DFT results

rMS-RPBEl predicts that TiZrGe2Te2 in P4mm has a volume of 20.4 A^3/atom.
LAK predicts that rutile SnO2 in P42/mnm has a volume of 12.2 A^3/atom. When it is measured, the volume is 11.92 Å³/atom (diffraction).
GGA-PBEsol gives TaAs2 in P4/nmm a volume of 17.3 A^3/atom.
TM gives Li2TaBiO6 in R3 a volume of 11.0 A^3/atom.
GGA-PBEsol gives InSr3O in Pm-3m a volume of 27.2 A^3/atom.
HSE gives vacancy-ordered double perovskite Cs2ZrBr6 in Fm-3m a volume of 38.4 A^3/atom.
LDA predicts that Ru2MnAs in Fm-3m has a volume of 13.0 A^3/atom.
LDA predicts that SnGe2SiO8 in Cmmm has a volume of 9.4 A^3/atom.
r²SCAN predicts that Au5Sc in P-62m has a volume of 17.9 A^3/atom.
GGA-PBEsol predicts that GaCuSrN in P4/nmm has a volume of 16.7 A^3/atom.
optB88-vdW gives NiMgP in P-6m2 a volume of 15.1 A^3/atom.
HSE gives Zn2Nb in I4/mmm a volume of 15.4 A^3/atom. Experiment gives Zn2Nb (P63/mmc) a volume of 15.02 Å³/atom (diffraction).
LDA gives Ti2Mo2N3 in I4/mmm a volume of 10.3 A^3/atom.
EAM (force field) predicts that Al4Ag3CuTa4 in P2/m (remark: doubtful: it relaxed to a cell whose proportions differ from the given one's by over 8%) has a volume of 16.9 A^3/atom.
GGA-PBEsol predicts that VCo2Al in Fm-3m has a volume of 11.5 A^3/atom.
GGA-PBEsol gives Ba2MgSb2 in P-3m1 a volume of 37.8 A^3/atom.
LDA gives V2S3 in R-3c a volume of 14.6 A^3/atom.
optPBE-vdW gives In3AgAs2S2 in P-4m2 (under 1.5 GPa) a volume of 27.0 A^3/atom.
EAM (force field) predicts that WAu5 in Cmmm (remark: doubtful: it relaxed to a cell whose proportions differ from the given one's by over 8%) has a volume of 17.3 A^3/atom.
GGA-PBEsol predicts that Ir2SrP2 in P3221 has a volume of 18.3 A^3/atom.
MACE-MPA-0+D3(BJ) (machine-learned potential) predicts that Cs3Au2I in P4/mmm has a volume of 40.5 A^3/atom.
r²SCAN predicts that Ag4Rb2Fr2Te3Se in Cm has a volume of 35.5 A^3/atom.
r²SCAN+SOC predicts that Ag4CuCd in C2/m has a volume of 16.8 A^3/atom.
CHGNet 0.3.0 (machine-learned potential) predicts that PbVO2 in R-3m (uniaxial [1-100] strain of +2%) has a volume of 15.1 A^3/atom.